Computed values

LaFe₂GeP (I4mm, #107) / r2SCAN meta-GGA / largest atomic moment 2.43 μB / magnetisation 0.00 T / size of the spin polarisation at Fermi level 0.0 % / lead of parallel spins over the best other order -76 meV per magnetic atom
Na₅V₃O₈ (P1, #1) / r2SCAN meta-GGA / largest atomic moment 1.33 μB / magnetisation 0.27 T
NaSr₂OsTc₂O₉ (C2/m, #12) / r2SCAN meta-GGA / largest atomic moment 1.40 μB / magnetisation 0.00 T
FeV₂Se₄ (Cm, #8) / r2SCAN meta-GGA / largest atomic moment 3.47 μB / magnetisation 0.00 T
Mn2O2(SeO4) (C2) / r2SCAN+U+rVV10 / largest atomic moment 3.28 μB / magnetisation 0.00 T / lead of parallel spins over the best other order -51 meV per magnetic atom
rock-salt EuS (Fm3̄m, #225) / DFT (PBE) / largest atomic moment 6.72 μB / magnetisation 1.62 T / size of the spin polarisation at Fermi level 81 % / lead of parallel spins over the best other order 24.7 meV per magnetic atom; vs observed: saturation magnetisation = 1.558 T (0 K)
EuMgF₄ (Cmcm, #63) / r2SCAN meta-GGA (remark: the magnetic order is undecided) / largest atomic moment 6.77 μB / magnetisation 1.06 T / lead of parallel spins over the best other order 0.0 meV per magnetic atom
Ba₂NiIrO₆ (Fm3̄m, #225) / r2SCAN+U / largest atomic moment 1.76 μB / lead of parallel spins over the best other order 4 meV per magnetic atom
Li5Fe3Si2O10 (P-1) / r2SCAN+U / largest atomic moment 3.93 μB / magnetisation 0.00 T / lead of parallel spins over the best other order -77.3 meV per magnetic atom
NiVF₇ (P1̄, #2) / r2SCAN+U / largest atomic moment 1.67 μB / magnetisation 0.00 T / lead of parallel spins over the best other order -2 meV per magnetic atom
Ba5Ru2O9Br2 (P63/mmc) / r2SCAN+rVV10 / largest atomic moment 1.38 μB / magnetisation 0.00 T / lead of parallel spins over the best other order -56 meV per magnetic atom
EuNiGa4 (Cmcm) / r2SCAN meta-GGA / largest atomic moment 6.68 μB / magnetisation 0.00 T / size of the spin polarisation at Fermi level 0.0 % / lead of parallel spins over the best other order -12 meV per magnetic atom
Co2Mn3O8 (R3m) / r2SCAN+U / largest atomic moment 2.63 μB / magnetisation 0.25 T
12R-BaFeO₃ / r2SCAN+U / largest atomic moment 3.67 μB / magnetisation 0.45 T / size of the spin polarisation at Fermi level 100 % / lead of parallel spins over the best other order -18 meV per magnetic atom; vs observed: BaFeO3 (cubic perovskite, Pm-3m): saturation moment per atom = 0.7 μB (powder, in a saturating field, magnetisation)
MnBO₃ (R3̄, #148) / HSE06 hybrid DFT / largest atomic moment 4.31 μB / magnetisation 0.26 T / lead of parallel spins over the best other order -3 meV per magnetic atom
KMnAs (P4/nmm) / DFT (PBE) / largest atomic moment 3.63 μB / magnetisation 0.00 T / lead of parallel spins over the best other order -320.9 meV per magnetic atom; vs observed: ordered moment = 4.03 μB (powder, for Mn, 14 K, neutron diffraction)
RbFeCl₄ (I4̄2m, #121) / r2SCAN+U / largest atomic moment 3.91 μB / magnetisation 0.29 T / lead of parallel spins over the best other order 1 meV per magnetic atom
Ca2MnAs2 (Ibam) / r2SCAN meta-GGA / largest atomic moment 3.88 μB / magnetisation 0.00 T / lead of parallel spins over the best other order -278 meV per magnetic atom
CrOF (Cmcm, #63) / r2SCAN+rVV10 (remark: the magnetic order is undecided) / largest atomic moment 2.42 μB / magnetisation 0.98 T / lead of parallel spins over the best other order 0.0 meV per magnetic atom
K3MnO4 (Pmn21) / DFT (PBE) / largest atomic moment 1.39 μB / magnetisation 0.14 T / lead of parallel spins over the best other order 0.0 meV per magnetic atom
Fe₇O₁₀ (C2/m, #12) / r2SCAN meta-GGA / largest atomic moment 3.74 μB / magnetisation 0.00 T / size of the spin polarisation at Fermi level 0.0 % / lead of parallel spins over the best other order -244 meV per magnetic atom
ZnFeO₃ (P1̄, #2) / r2SCAN meta-GGA / largest atomic moment 2.96 μB / magnetisation 0.00 T / lead of parallel spins over the best other order -97 meV per magnetic atom
Ag3GeO4 (P-43n) / r2SCAN meta-GGA / largest atomic moment 0.16 μB / magnetisation 0.11 T / size of the spin polarisation at Fermi level 79 % / lead of parallel spins over the best other order 10 meV per magnetic atom
KCo₂Te₂ (I4/mmm, #139) / DFT (PBE) / largest atomic moment 0.88 μB / magnetisation 0.19 T / size of the spin polarisation at Fermi level 24 % / lead of parallel spins over the best other order 5 meV per magnetic atom
CaEu4N3 (R3m) / r2SCAN meta-GGA (remark: the magnetic order is undecided) / largest atomic moment 6.60 μB / magnetisation 0.00 T / size of the spin polarisation at Fermi level 0.0 % / lead of parallel spins over the best other order -1 meV per magnetic atom
NbV₄O₅ (C2/m, #12) / r2SCAN+U / largest atomic moment 2.15 μB / magnetisation 0.00 T
NaCrH₄ (C2/c, #15) / r2SCAN meta-GGA / largest atomic moment 2.12 μB / magnetisation 0.00 T / lead of parallel spins over the best other order -126.2 meV per magnetic atom
KNi₂F₆ (P4/mmm, #123) / r2SCAN+U / largest atomic moment 1.49 μB / magnetisation 0.30 T / size of the spin polarisation at Fermi level 100 %
rhombohedral LaMnO₃ / r2SCAN meta-GGA / largest atomic moment 3.39 μB / magnetisation 0.78 T / size of the spin polarisation at Fermi level 100 % / lead of parallel spins over the best other order 51 meV per magnetic atom; vs observed: LaMnO3 (Pnma): ordered moment = 3.87 μB (for Mn)
Na₃CuFe₂O₆ (C2/m, #12) / r2SCAN+U / largest atomic moment 4.02 μB / magnetisation 0.00 T / lead of parallel spins over the best other order -2 meV per magnetic atom
WF₃ (R3̄c, #167) / r2SCAN+U / largest atomic moment 1.51 μB / magnetisation 0.00 T / lead of parallel spins over the best other order -13 meV per magnetic atom
Ag3V2F14 (C2/m) / r2SCAN+U / largest atomic moment 0.45 μB / magnetisation 0.00 T / lead of parallel spins over the best other order -5.8 meV per magnetic atom